Calculated properties

We ran SevenNet-l3i5+D3(BJ) (machine-learned potential) on monoclinic As2Se3 in P21/c, monoclinic and found that its volume is 24 Å^3/atom. Experiment gives it a volume of 25.62 Å³/atom (diffraction).
We ran DFT-PBEsol on Na2NiAlF7 in Imma and found that its volume is 12 Å^3/atom.
We ran DFT-PBE on tetragonal GaSb in I-4m2, tetragonal and found that its volume is 24 Å^3/atom.
When monoclinic ZrPtS2Te2 in Pm, monoclinic is calculated with rev-vdW-DF2, the volume is 24 Å^3/atom.
We ran DFT-PBEsol on tetragonal MgZnSi2As4 in I-4, tetragonal and found that its volume is 22 Å^3/atom.
We ran DFT-PBE on tetragonal CoTc in P4/mmm, tetragonal and found that its volume is 12 Å^3/atom.
When monoclinic Fe3Ni4 in C2/m, monoclinic is calculated with EAM (force field), the volume is 11 Å^3/atom.
When orthorhombic Y4O4TeSe in Cmmm, orthorhombic is calculated with MACE-MPA-0 (machine-learned potential), the volume is 19 Å^3/atom.
We ran DFT-PBEsol on orthorhombic Au4PbSiP4 in Amm2, orthorhombic and found that its volume is 20 Å^3/atom.
We ran GFN1-xTB (tight binding) on SiGe3 in P-4m2 and found that its volume is 24 Å^3/atom.
When Cs2SnI6 double perovskite is calculated with revPBE, the volume is 56 Å^3/atom. In the lab, it shows a volume of 43.67 Å³/atom (293 K, diffraction).
When trigonal SnGe2SeTe2 in P3m1, trigonal is calculated with DFT-PBE, the volume is 28 Å^3/atom.
When monoclinic Cd4Se3S in Cm, monoclinic is calculated with SCAN, the volume is 28 Å^3/atom.
We ran DFT-PBE on orthorhombic WGeSi in Cmcm, orthorhombic and found that its volume is 15 Å^3/atom.
We ran PET-OMat-S (machine-learned potential) on orthorhombic PdNiGe2 in Pmc21, orthorhombic and found that its volume is 15 Å^3/atom.
When trigonal Al2PSb in P3m1, trigonal is calculated with DFT-PBEsol, the volume is 25 Å^3/atom.
When rocksalt ScN is calculated with DFT-PBE, the volume is 11 Å^3/atom. Experiment gives it a volume of 10.94 Å³/atom (diffraction).
When monoclinic VNbSe4 in P21/c, monoclinic is calculated with PET-OMat-S (machine-learned potential), the volume is 21 Å^3/atom.
We ran SevenNet-l3i5 (machine-learned potential) on orthorhombic Ag3Sn and found that its volume is 20 Å^3/atom. When Ag3Sn (Pmmn) is measured, the volume is 18.49 Å³/atom (diffraction).
When K2FCl in Pma2 is calculated with DFT-PBE, the volume is 28 Å^3/atom.
We ran DFT-PBEsol on NaAgTiWO6 in R3 and found that its volume is 11 Å^3/atom.
When hexagonal CsNiCl3 in P63/mmc, hexagonal is calculated with DFT-r2SCAN, the volume is 27 Å^3/atom. As measured, CsNiCl3 (P63/mmc) has a volume of 25.93 Å³/atom (100 K, diffraction).
When monoclinic InGa4Al3As8 in Pm, monoclinic is calculated with PET-OMat-S (machine-learned potential), the volume is 24 Å^3/atom.
We ran PBE+D3 on monoclinic MgZn3Cd2O6 in Cm, monoclinic and found that its volume is 14 Å^3/atom.
When triclinic SnPbGe2Se2S2 in P1, triclinic is calculated with DFT-PBEsol, the volume is 24 Å^3/atom.
We ran DFT-PBEsol on orthorhombic Ta5NbC3N3 in Amm2, orthorhombic and found that its volume is 12 Å^3/atom.
When orthorhombic Cd4STe2Se in Pmm2, orthorhombic is calculated with PET-OMat-S+D3(BJ) (machine-learned potential), the volume is 31 Å^3/atom.
When triclinic AlIn2GaP3As in P1, triclinic is calculated with PET-OMat-S (machine-learned potential), the volume is 24 Å^3/atom.
We ran DFT (LDA) on tetragonal B2SbP in P-4m2, tetragonal and found that its volume is 14 Å^3/atom.
We ran PBEsol+D3(BJ) on dhcp Al in P63/mmc and found that its volume is 16 Å^3/atom. When Al (Fm-3m) is measured, the volume is 16.60 Å³/atom (diffraction).
We ran DFT-PBE on tetragonal Na2HgSI in P4/mmm, tetragonal and found that its volume is 31 Å^3/atom.
We ran DFT-PBE on tetragonal TiZrO4 in P-421m, tetragonal and found that its volume is 12 Å^3/atom.